GaB3N3P [No. 156]
functional: PET-OMAD-S+D3(BJ) (machine-learned potential)
remark: without LO-TO splitting
maximum zone-center phonon frequency (no LO-TO splitting): 1019 cm^-1

cupric bromide, nanosheet
functional: r2SCAN+rVV10
remark: doubtful: it relaxed to a cell whose proportions differ from the given one's by over 8%
VBM depth below vacuum: 6.35 eV

ZrSnGeSi3N8 [No. 160], under uniaxial strain of +1.2% in the [0001] direction
functional: GLLB-SC
hole eff. mass (directional harmonic avg.): 0.489 m₀

Mg2GeSnO6 [No. 146]
functional: PBE0@PBE
calculated smallest direct gap: 5.864 eV

gold monochloride [No. 225]
functional: MS2
remark: doubtful: the cell is unstable against strain in DFT
elastic constant C11: 44.42 GPa
elastic constant C12: 69.19 GPa
elastic constant C44: -4.03 GPa

cobalt blue (CoAl2O4)
functional: PBE
maximum atom-resolved spin moment: 2.534 μB
experiment: ordered moment = 1.9 μB (spinel, for Co, 3 K, neutron powder diffraction)

TaNbN2 [Imm2]
functional: LDA
cell volume per atom: 10.5 Å^3/atom

1T-platinum diselenide
functional: LDA
N(E) within ~0.2 eV of EF: 0.251 states/eV per atom
average electron speed at the Fermi level: 4.718 10⁵ m/s
shear modulus (VRH average): 40.15 GPa
Young's modulus (Voigt–Reuss–Hill average): 102.9 GPa
elastic constant C11: 190.7 GPa
elastic constant C12: 72.22 GPa

BaAl2HfO6 [Imm2]
functional: MACE-MPA-0 (machine-learned potential)
lowest ω_opt(Γ) (< 0 if imaginary): -179.0 cm^-1

Sc2AuGaGe2 [No. 25]
functional: vdW-DF
cell volume per atom: 19.6 Å^3/atom

AuInI4 [C2/m], at 4 GPa
functional: PBE+D3(BJ)
longest I–neighbour distance in the first coordination sphere: 3.002 angstrom
volume strain εV: -13.15 %

SnZnTe2 [No. 31]
functional: HSE06@PBE
calculated band gap: 0.53 eV

δ-tantalum mononitride [No. 225]
functional: PBE
average electron speed at the Fermi level: 9.987 10⁵ m/s

AuCuAl4 [I422], +1% uniaxial strain along [001]
functional: EAM (force field)
E(ε) − E(0): 0.234 meV per atom
uniaxial stress (+ tensile, − compressive): 0.436 GPa

TiAl2 [Cmmm], +1% uniaxial strain along [010]
functional: r²SCAN
cell volume per atom: 15.8 Å^3/atom
experiment: unstrained TiAl2 (Cmmm): volume = 16.09 Å³/atom (diffraction)

thiospinel iron chromium sulfide, 8 GPa
functional: r²SCAN
N(E) within ~0.4 eV of EF: 0.360 states/eV per atom
degree of spin polarisation around EF: 94.06 %
maximum atom-resolved spin moment: 3.134 μB
experiment: FeCr2S4 (Fd-3m): ordered moment = 3.69 μB (for Fe, at 4 K, by neutron diffraction, on a powder)